Simulation summary

r2SCAN gives NaLi2Br3 in Cc, No. 9 a high-frequency dielectric constant of 2.55, a frequency of the lowest Γ-point optical mode of 44 cm-1, a top of the phonon spectrum at Γ with the LO–TO correction applied of 381 cm-1 and an average frequency of the IR-active modes of 154 cm-1.
r2SCAN+rVV10 gives GeSiAs2 in P63/mmc a conduction-band effective mass of 0.28 m0.
a sum over the Fermi surface (r2SCAN on LDA's structure, without spin-orbit coupling) gives YNiAl4 in Cmcm, No. 63 an average unscreened plasma frequency of 4.46 eV, a min. plasma freq. over all directions of 3.00 eV, a max. eigenvalue of the ωp tensor of 5.18 eV, an RMS Fermi velocity vF,rms of 6.17 10⁵ m/s, a product of bulk resistivity and electron mean free path of 16.3 10⁻¹⁶ Ω m² and a best-axis ρλ product of 12.2 10⁻¹⁶ Ω m².
HSE06, on the structure from PBEsol, of the electrons alone, at long wavelengths gives PON in Pnma a HSE06 refractive index of 1.624 and a birefringence Δn calculated with HSE06 of 0.228.
DD-r2SCANH with spin-orbit coupling gives K2HgTiO4 in Amm2, No. 38 a minimum direct energy gap less the fundamental gap with the dielectric-dependent hybrid DD-r²SCANH of 0.70 eV.
PBE predicts that RaPt in Pm-3m, No. 221 has a ΔHf of -0.53 eV per atom.
r2SCAN gives KNi3Sn5 in P6/mmm a ΔHf of -0.19 eV per atom.
HSE06 gives AlOI in Pmmn a theoretical direct band gap of 3.11 eV.
isotropic Eliashberg theory in PBEsol predicts that Li2PdSi in F-43m, No. 216 has an isotropic Eliashberg Tc of 0.6 K.
HSE06 predicts that Mg4O3(CN2) in R-3m, No. 166 has a theoretical E_gap of 5.04 eV.
PBEsol gives ScRu3C in Pm-3m, No. 221 (wavelength: 450, thickness: 10) a chroma C* of 8, a solar absorptance of a flat surface of 47 %, a luminous transmittance in daylight (10 nm film) of 18 %, a spectral bandwidth of optical hyperbolicity of 0.00 eV and a polarised reflectance contrast ΔR at 450 nm of 0 points.
r2SCAN gives Ac2PdPt in Amm2 a volume per atom of 28.0 Å3/atom.
PBEsol predicts that half-Heusler NbRuSb in F-43m, No. 216 (temperature: 300) has a τ_4ph⁻¹/τ_tot⁻¹ of heat-carrying modes (300 K, BTE, PBEsol) of 3 %, a PBEsol BTE phonon MFP at 50% thermal conductivity accumulation at room temperature of 69.2 nm and an isotope effect (κL,pure − κL,nat)/κL,nat (PBEsol, 300 K) of 2.8 %.
r2SCAN+rVV10 predicts that SnAs2Te3I2 in R-3m, No. 166 has a theoretical Kane energy at the minimum direct band gap of 0.63 eV.
r2SCAN predicts that CsTaO3 in P4/nmm has a ρ of 6.40 g cm⁻³ and a cohesive energy (E_coh) of 6.19 eV per atom.
r2SCAN predicts that Ti3InN in Pm-3m, No. 221 has a largest site-resolved magnetic moment of 0.38 μ_B, a magnetic polarization J of 0.00 T, a Fermi-level spin polarization magnitude of 0.0 % and an E(lowest non-FM order) − E(FM) of -8 meV per magnetic atom.
r2SCAN+U predicts that Cu2NiGaO6 in R3, No. 146 has a volume per atom of 9.4 Å3/atom.
HSE06 gives BaMg(O2)2 in I41/amd, No. 141 a theoretical E_gap of 3.80 eV.
r2SCAN predicts that Zr3P2Te in P63/mmc, No. 194 has a spectral bandwidth of optical hyperbolicity of 0.00 eV, a chroma C* of 19, a L* of 79, an a* value of 5, a b* component in CIE L*a*b* color space of 19 and a lowest principal plasma energy of 3.07 eV.
r2SCAN predicts that LiMgIrSn in F-43m, No. 216 has a volume per atom of 16.2 Å3/atom.
PBE predicts that Lu3H in R3m, No. 160 has a ΔHf of -0.20 eV per atom.
Boltzmann equation in PET-MAD, on a structure that the potential relaxed and DFT didn't gives SrCu2O2 in I41/amd, No. 141 (temperature: 300) an off-diagonal share of the lattice thermal conductivity at room temperature in an MLIP-based BTE calculation of 15 %, a proportion of heat-carrying phonon scattering due to 4-phonon interactions at room temperature (Peierls-Boltzmann equation, machine-learning force field) of 19 % and a κ-weighted median phonon MFP (MLIP, BTE, 300 K) of 7.2 nm.
r2SCAN gives Ag2WS4 in I-4, No. 82 a ρ of 5.28 g cm⁻³, an E_compound − E_competing phases of 71 meV atom⁻¹ and a cohesive energy (E_coh) of 4.02 eV per atom.
HSE06 predicts that RbNbO2 in P63/mmc has a ΔHf of -2.01 eV per atom.
r2SCAN gives ZrPd2 in I4/mmm, No. 139 an electron-phonon resistivity at 300 K of 15.6 μΩ-cm.
r2SCAN predicts that Ti4RhPd in Cmmm, No. 65 has a volume per atom of 15.6 Å3/atom.
r2SCAN gives K3Lu2Zn5Ge5 in P-6m2, No. 187 a magnetic moment per atom of 0.00 μB/atom.
r2SCAN+rVV10 gives NaPd3Te2 in P6/mmm, No. 191 an ω_max(Γ) without LO-TO splitting of 168 cm-1 and a min. optical phonon freq. of -35 cm-1.
r2SCAN with independent particles and HSE06's gap, at long wavelengths predicts that Cs2SnF6 in P-3m1, No. 164 has a Δn(ω→0) in the IPA of 0.012 and a zero-frequency IPA refractive index n(0) of 1.49.
HSE06 predicts that WMo2Se2S4 in P3m1 has a theoretical E_gap of 0.97 eV.
r2SCAN+rVV10 predicts that AgBiI4 in Imma has a volume per atom of 38.0 Å3/atom.
r2SCAN predicts that YBCO (Ba2YCu3O7) has a ΔHf of -2.06 eV per atom. Experiment gives Ba2YCu3O7 (Pmmm) a formation enthalpy of -2660 kJ/mol (solution calorimetry).